DFT results

In the lab, MoS2 (P63/mmc) shows an electron affinity of 4 eV.
Q: What does PBE+D3(BJ) give for a 2D slab of 3R-MoS2 (1 layer)?
A: The electron affinity χ is 4.10 eV.

Q: What does DFT (r2SCAN) give for the (110) surface of CuPN2 in I-42d (4.6 Å film)?
A: The electron affinity χ is 3.98 eV.

Task: estimate the DFT (PBEsol) result for the (11-20) surface of CuPt-ordered InAlP2 in R3m (4.0 Å film).
Answer: electron affinity χ 3.77 eV

Task: estimate the DFT (LDA) result for a sheet of BiSbTe3 in P21/m (2 layers).
Answer: electron affinity χ 4.66 eV

Task: estimate the PBE+D3(BJ) result for a 2D slab of Ge5SiAsP5 in #8 (3 layers) (remark: doubtful).
Answer: electron affinity χ 4.37 eV

Q: What does DFT (PBEsol) give for GeSi2(11-20) in #164 (5.8 Å film, hydrogen-capped)?
A: The electron affinity χ is 3.37 eV.

Task: estimate the DFT (PBE) result for the (11-20) surface of BiYO3 in P3m1 (3.8 Å film).
Answer: electron affinity χ 2.09 eV

Task: estimate the DFT (PBE) result for LaYO3(11-20) in #156 (7.6 Å film).
Answer: electron affinity χ 1.33 eV

Task: estimate the PW91 result for the (11-20) surface of Al2PAs in R3m (5.9 Å film).
Answer: electron affinity χ 5.03 eV

Q: What does rVV10 give for a 2D slab of SnBiSbTe4 in #160 (2 layers) (remark: doubtful)?
A: The electron affinity χ is 4.54 eV.

Task: estimate the PBE0@PBE result for the (110) surface of Rb4HCl3 in P4/mmm (12.9 Å film).
Answer: electron affinity χ 0.50 eV

Experiment gives Ga2O3 (C2/m) an electron affinity of 4 eV (approximate).
Q: What does HSE06@PBE give for the (0001) surface of α-Ga2O3 in R-3c (4.5 Å film)?
A: The electron affinity χ is 3.31 eV.

Experiment gives KCl (Fm-3m) an electron affinity of 0.38 eV (single crystal, additively coloured crystal with K colloids, 300-450 C, assuming metal work function 2.2 eV, electronic conductivity temperature dependence).
Q: What does r2SCAN+D4 give for B2 KCl(110) (10.6 Å film)?
A: The electron affinity χ is 0.75 eV.

Q: What does DFT (PBE) give for the (11-20) surface of Si3Ge2Sn in P3m1 (6.0 Å film, hydrogen-capped)?
A: The electron affinity χ is 3.24 eV.

Task: estimate the DFT (LDA) result for a slab model of the (100) surface of Mg2Ge3O8 (about 10 Å thick (on the ordered crystal's own axes)) (remark: doubtful: the cell isn't fully relaxed).
Answer: electron affinity χ 2.54 eV

Task: estimate the DFT (PBEsol) result for Ga3Al2AsSb4(010) in #8 (8.6 Å film).
Answer: electron affinity χ 4.11 eV

Task: estimate the PBE+D3 result for a (110) film of GaAs (about 10 Å thick, with Sb for the outermost As).
Answer: electron affinity χ 4.10 eV

Q: What does optB86b-vdW give for the (010) surface of Ge2STe in Cm (11.9 Å film)?
A: The electron affinity χ is 4.21 eV.

Task: estimate the DFT (PBEsol) result for the (010) surface plane of ferroselite (FeSe2) (11.6 Å film) (remark: doubtful).
Answer: electron affinity χ 4.85 eV

Task: estimate the DFT (PBEsol) result for Li2NbBiO6(11-20) in #148 (5.2 Å film).
Answer: electron affinity χ 5.51 eV

In experiments on InSe (layered, R3m), the electron affinity is 4.45 eV (few layers).
Task: estimate the DFT (LDA) result for a sheet of epsilon-InSe in P-6m2 (2 layers).
Answer: electron affinity χ 5.00 eV

Q: What does DFT (PBE) give for the (110) surface of Ba2ZnMoO6 in Fm-3m (11.6 Å film)?
A: The electron affinity χ is 3.48 eV.

Q: What does DFT (PBE) give for a slab model of the (001) surface of MgZnO2 (about 11 Å thick)?
A: The electron affinity χ is 3.04 eV.

Task: estimate the HSE06@PBE result for Ba2PCl(11-20) in #166 (4.6 Å film).
Answer: electron affinity χ 1.46 eV